DFT results

Task: estimate the r2SCAN result for RaSrSTe in R3m (uniaxial strain ∥ [0001]: +2%).
Answer: static permittivity 12

Task: estimate the GFN1-xTB (tight binding) result for In6NP4As in R3 (-1% biaxial strain parallel to (0001)).
Answer: lowest optical phonon at the zone centre (negative if imaginary) 40.40 cm⁻¹

Q: What does PBEsol give for CdZnS2 in Pmn2_1 (keeping the CdZnSe2 lattice)?
A: The theoretical band gap is 1.0 eV.

Task: estimate the PBEsol result for SrGa3Al in I4mm.
Answer: resistivity from phonons at 300 K (in the basal plane) 14.76 μΩ cm, resistivity from phonons at 300 K (along c) 46.69 μΩ cm, electron-phonon coupling constant λ 0.328 and electrons' mean free path at 300 K 12.04 nm

Q: What does GAM give for InGa2N3 in Imm2 (-1% biaxial strain parallel to (100))?
A: The energy relative to the unstrained cell is 2.860 meV/atom and the mean in-plane stress, positive in tension is -3.158 GPa.

Task: estimate the HSE03 result for cristobalite-type boron phosphate (8 GPa).
Answer: theoretical band gap 9.7 eV

Q: What does HSE06 give for Ga2Al3O8 in C2/m (-2% biaxial strain parallel to (010))?
A: The density of states within about 0.4 eV of the Fermi level is 0.262 states/eV per atom, the energy relative to the unstrained cell is 9.004 meV/atom and the mean in-plane stress, positive in tension is -7.638 GPa.

Q: What does MACE-MPA-0 (machine-learned potential) give for Ta2Ti2GeSi in P4mm (remark: without LO-TO splitting)?
A: The top optical phonon is 377 cm-1.

Q: What does r²SCAN-L give for In4BiSb3 in I4mm (1 GPa)?
A: The theoretical band gap is 0.0 eV.

Q: What does HISS+SOC give for In2Te in R-3m (at 8 GPa)?
A: The volume is 26 Å³/atom.

Q: What does rVV10 give for InBiTa2O8 in P-1 (remark: doubtful: it includes the strain energy of another functional's geometry)?
A: The energy of formation is -2.5 eV/atom.

Q: What does optB86b-vdW give for La3O4Br in P4/mmm?
A: The energy of formation is -3.5 eV/atom.

Task: estimate the PBEsol result for CdZnPb2As4 in I-4.
Answer: energy of formation 0.0 eV/atom

Q: What does vdW-DF give for MgLiAgTiSe4 in I-4 (remark: doubtful)?
A: The mean electron mass is 0.87 m_e.

Task: estimate the MACE-MPA-0 (machine-learned potential) result for LiCaCoH6 in F-43m.
Answer: longitudinal speed of sound in a polycrystal 6.149 km/s, transverse speed of sound in a polycrystal 3.477 km/s and elastic Debye temperature 559.5 K

Task: estimate the MACE-MPA-0 (machine-learned potential) result for antiperovskite La3InO (0.5 GPa).
Answer: lowest optical phonon at the zone centre (negative if imaginary) 64.72 cm⁻¹

Q: What does PBEsol give for anti-ReO3 copper(I) nitride?
A: The lowest optical phonon at the zone centre (negative if imaginary) is 92.31 cm⁻¹.

Q: What does PET-OMat-S (machine-learned potential) give for La3ZnAl3Si2 in P-62m?
A: The energy of formation is -0.5 eV/atom.

Q: What does HISS+SOC give for BeIn2SnAs2P2 in C2 (at 1 GPa)?
A: The lowest optical phonon at the zone centre (negative if imaginary) is 81.14 cm⁻¹.

Experimentally, TiO2 (I41/amd) has a thermal conductivity of 13.9 W/(m K) (film, 345 nm, in the basal plane, 295 K, beam-offset time-domain thermoreflectance) and a thermal conductivity of 4.3 W/(m K) (film, 345 nm, along c, 295 K, time-domain thermoreflectance). Experimentally, TiO2 (anatase, I41/amd) has a thermal conductivity of 5.7 W/(m K) (300 nm polycrystalline sputtered film, through-thickness, electrical conductivity below 3 S/m, pulsed light heating thermoreflectance).
Q: What does PET-MAD-S 1.6 (machine-learned potential) give for anatase titania in I4_1/amd?
A: The mean lattice thermal conductivity at 300 K is 8.156 W/(m K), the lattice thermal conductivity across the c axis at 300 K is 9.695 W/(m K), the lattice thermal conductivity along the c axis at 300 K is 5.078 W/(m K) and the mean lattice thermal conductivity at 300 K with a single isotope of each element is 8.177 W/(m K).

Task: estimate the HSE12s result for Sn4SeTe7 in Cm.
Answer: theoretical band gap 0.0 eV

Q: What does LDA give for MgPtNiZn in I-4m2 (remark: doubtful: it includes the strain energy of another functional's geometry)?
A: The energy of formation is -0.5 eV/atom.

Task: estimate the LDA result for SbAlO3 in Pm-3m.
Answer: volume 10 Å³/atom

Measurements on ZnSe (zinc blende, F-43m) at ambient pressure find a highest zone-centre phonon of 205 cm⁻¹ (powder, 300 K, Raman scattering).
Q: What does MACE-MPA-0+D3(BJ) (machine-learned potential) give for zinc-blende ZnSe in F-43m (at 1 GPa) (remark: without LO-TO splitting)?
A: The top optical phonon is 211 cm-1.

Q: What does HSE06 give for KLa2NbO6 in C2/m (+3% biaxial (010) strain at constant perpendicular cell length)?
A: The theoretical smallest direct gap is 5.253 eV, the energy relative to the unstrained cell is 16.76 meV/atom and the mean in-plane stress, positive in tension is 5.024 GPa.

Q: What does TM give for NbAg in P4/nmm?
A: The volume is 17 Å³/atom.

Task: estimate the LDA result for Ga2Al2N3P in Cm.
Answer: energy of formation -0.8 eV/atom

Task: estimate the TM result for Al3B3As4Sb2 in P3m1.
Answer: volume 20 Å³/atom

Task: estimate the PBEsol result for Ba3Sr3P3I2Cl in Cm.
Answer: shear modulus (Hill average) 16.74 GPa, Young's modulus (Hill average) 42.39 GPa, highest zone-centre vibration of the computed cell 234.3 cm⁻¹, energy of mixing from BaSrPCl and BaSrPI in the R3m structure 13.9 meV/atom, Poisson's ratio (Hill average) 0.266 and longitudinal speed of sound in a polycrystal 3.526 km/s

Task: estimate the LDA result for SiF4 in I-43m (at 6 GPa).
Answer: lowest optical phonon at the zone centre (negative if imaginary) 212.0 cm⁻¹

Q: What does rSCAN give for SnHg3S4 in P-43m?
A: The volume is 28 Å³/atom.

Task: estimate the r2SCAN result for RbKTl2BrCl3 in Pm.
Answer: volume 35 Å³/atom